Calculated properties

crystal	symmetry	lab value	method	result
Co	Fm-3m	C12 = 160 GPa (298 K), C44 = 92 GPa (298 K), Poisson's ratio = 0.337 (β (fcc), 298 K), Debye temperature = 410 K (cubic); Co (P63/mmc): longitudinal speed of sound = 5.88 km/s (293 K), transverse speed of sound = 3000 m/s	LDA	elastic stiffness c12 221.5 GPa; elastic stiffness c44 171.8 GPa; Poisson's ratio (Hill) 0.303; isotropic aggregate V_P 6.692 km s⁻¹; polycrystalline transverse sound velocity 3.556 km s⁻¹; Θ_D (elastic) 547.6 K
CoCu	P-3m1	-	PBEsol	elastic stiffness c12 160.3 GPa; elastic stiffness c13 108.5 GPa; elastic stiffness c33 345.6 GPa; elastic stiffness c44 62.38 GPa; largest atomic spin magnetic moment 1.587 Bohr magnetons; Poisson's ratio (Hill) 0.320